[r2SCAN meta-GGA] CuMg₅ (P6̄2m): ρ(300 K) = 6.2 uOhm cm
[DFT-LDA] Fe3Ge (Pm-3m), -0.8% biaxial strain in the (001) plane: net magnetic moment μ = 1.55 μ_B/atom; vs experimental value: unstrained Fe3Ge (Pm-3m): net moment 1.65 μB/atom (by magnetisation measurements)
[GGA-PBEsol] SnY₂N (R3̄m): C13 = 59.80 GPa, C33 = 192.5 GPa, C44 = 59.19 GPa, orientationally averaged unscreened plasma frequency = 3.883 eV, free-carrier plasma energy in the ab plane = 4.523 eV, (ρλ)_avg over directions = 21.85 10⁻¹⁶ Ω m²
[SevenNet-0 (machine-learned potential)] Ca2Ta2O7 (C2/m): V/N = 16.6 Å3/atom; vs experimental value: Ca2Ta2O7 (Fd-3m): volume 12.67 Å³/atom (diffraction)